Computed values

paraelectric SbSI (Pnma), +2.4% uniaxial strain along [010], other dimensions held | HSE06@PBE | theoretical band gap 2.3 eV; vs measured: unstrained SbSI (Pnma): band gap 1.88 eV
CeSn₃ (Pm3̄m, cubic) | GGA-PBEsol | volume per atom 25 Å3/atom; vs measured: volume 26.14 Å³/atom (diffraction)
PdNi (P6̄m2, hexagonal), spins antiparallel between neighbouring (101̄0) planes | GGA-PBE | density 10.23 g/cc | average nearest-neighbor distance 2.627 Å
MnCr₂CoB₂ (Cm, monoclinic) | PET-OMat-S (machine-learned potential) | Voigt–Reuss–Hill shear modulus 147.0 GPa | Hill-averaged Young's modulus 369.1 GPa | νH 0.256 | longitudinal sound velocity vl (polycrystalline) 7.800 km s⁻¹ | aggregate shear-wave velocity VS 4.470 km s⁻¹ | θD from elastic constants 710.5 K
Ti₇C₂N₅ (C2/m, monoclinic), C2/m ordering, 43% unlike pairs | GGA-PBEsol | ΔEf -1.6 eV atom⁻¹
BaCaZr₂O₆ (P4/mmm, tetragonal) | GGA-PBE | ΔEf -3.2 eV atom⁻¹
ZnSnN₂ (R3̄m, rhombohedral) | GGA-PBE | lowest optical-branch frequency at the BZ center (negative for an imaginary mode) 46.99 1/cm
La2Au4AgPb (R-3m), -2% biaxial strain in the (10-10) plane | GGA-PBE | volume per atom 24 Å3/atom
Ru₃NiRh₂Al₆ (Cmmm, orthorhombic) | PET-OMat-S (machine-learned potential) | ΔEf -0.8 eV atom⁻¹
MgI₂, nanosheet | vdW-DF-C09 | ionization energy 5.9 eV
NbRe3S4Se4 (P3m1) | PBE+D3(BJ) | electronic density of states near the Fermi level (within about 0.4 eV) 0.744 states/eV per atom
TaHfW₂N₄ (Cm, monoclinic) | WC (remark: doubtful: it includes the strain energy of another functional's geometry) | energy measured from that of the Pmm2 ordering with an unlike-pair fraction of 44% -2.984 meV/atom
ordered GeS₀.₅Se₀.₅ (Pmn2₁, orthorhombic) | LDA (remark: doubtful: it relaxed to a cell whose proportions differ from the given one's by over 8%; without LO-TO splitting) | highest optical phonon frequency at Γ 283 1/cm
LaFeSi (P4/nmm), at 5 GPa | r²SCAN | electronic density of states near the Fermi level (within about 0.2 eV) 0.847 states/eV per atom
CuInSe2 (P-4m2) | PBEsol+D3 (remark: without LO-TO splitting) | highest optical phonon frequency at Γ 223 1/cm; vs measured: CuInSe2 (I-42d): highest zone-centre phonon 212 cm⁻¹ (unpolarised far-infrared reflectivity)
Co₃Pd₄Ni₃ (Cm, monoclinic), -0.8% [100] uniaxial strain | GGA-PBEsol | unit-cell parameter a 15.69 Å | lattice parameter b 2.626 Å | lattice parameter c 6.123 Å | density 10.56 g/cc | average nearest-neighbor distance 2.481 Å | minimum first-shell coordination distance d_min of Ni 2.395 Å
TlPbI₃ (Cmcm, orthorhombic) | GGA-PBEsol | average high-frequency dielectric constant 7.110 | directionally averaged long-wavelength refractive index 2.667
Ni₂Hg₆Zn₅ (I4̄3m, cubic) | GGA-PBE | net spin moment 0.0 μB per atom
CuCr₂O₄ (Imma, orthorhombic) | GGA-PBE | largest on-site spin moment 2.477 μ_B; vs measured: CuCr2O4 (Fddd): ordered moment 2.61 μB (for Cr, 2 K, neutron powder diffraction)
Ga₂AlNAs₂ (P3m1, trigonal), under biaxial strain of +0.75% in the (0001) plane | GGA-PBEsol | electronic density of states near the Fermi level (within about 0.2 eV) 0.104 states/eV per atom
GeSnO4 (P21) | GGA-PBE | ΔEf -1.4 eV atom⁻¹
La₂YLuO₆ (P3m1, trigonal) | GGA-PBEsol | theoretical Eg (direct) 3.540 eV
ZrGeSi₄N₈ (Pm, monoclinic), under biaxial strain of -2.4% in the (001) plane | GGA-PBE | maximum distance from N to its first-shell neighbors 1.879 Å | strain perpendicular to the (001) plane 1.758 %
HfGePbO6 (P2) | GGA-PBEsol | average nearest-neighbor distance at the 4-coordinate Hf site 1.924 Å